Computed values

ScSbTe3, sheet by HSE => calculated band gap 0.75 eV
ordered SrZr0.5Ti0.5O3 in Pmm2 by HSE03 => calculated band gap 3.84 eV
SrBiO2F, freestanding sheet by HSE06@PBE => calculated band gap 2.12 eV
FeCoNi in I4mm, (100)-plane biaxial strain: +2%, cell clamped out of plane by GGA-PBEsol => calculated band gap 0.00 eV
Bi2Ga2AlN5 in I-4m2, on the lattice of In2Ga2AlN5 by GGA-PBEsol => calculated band gap 0.00 eV
CsHgBr3 in Pm-3m, at a pressure of 0.5 GPa by HSEsol => calculated band gap 0.00 eV [observed: CsHgBr3 (trigonal noncentrosymmetric, P32) at ambient pressure: band gap = 3.0 eV (powder, UV-vis diffuse reflectance)]
Li2TaNbO6 in I4mm by GW (G₀W₀@PBE) => calculated band gap 3.58 eV
ScNiBi in F-43m, on the lattice of YNiBi by HSE => calculated band gap 0.26 eV
SnSiO4 in Cmmm by HSE => calculated band gap 3.71 eV
Hg4SeS3 in P-43m by GGA-PBE => calculated band gap 0.00 eV
SnSi2Ge3 in Imm2, under uniaxial strain of +0.5% in the [001] direction by HSE06@PBE => calculated band gap 0.84 eV
ordered Mg0.5Cd0.5Si0.5Ge0.5O3 in R3, (0001)-plane biaxial strain: +2.25%, cell clamped out of plane by GLLB-SC => calculated band gap 4.59 eV
Co2OS in P-6m2, at a pressure of 10 GPa by BLYP => calculated band gap 0.00 eV
MgSe in P63mc by HSE06@PBE => calculated band gap 3.42 eV [observed: MgSe (zincblende, F-43m): band gap = 4.0 eV]
AuIn2Sn2 in C2/c, +1.2% uniaxial strain along [001] by GGA-PBE => calculated band gap 0.00 eV
Mo3SnS8 in Pmm2, (010) plane strained biaxially by +1.2% by PBE+D3(BJ) => calculated band gap 0.00 eV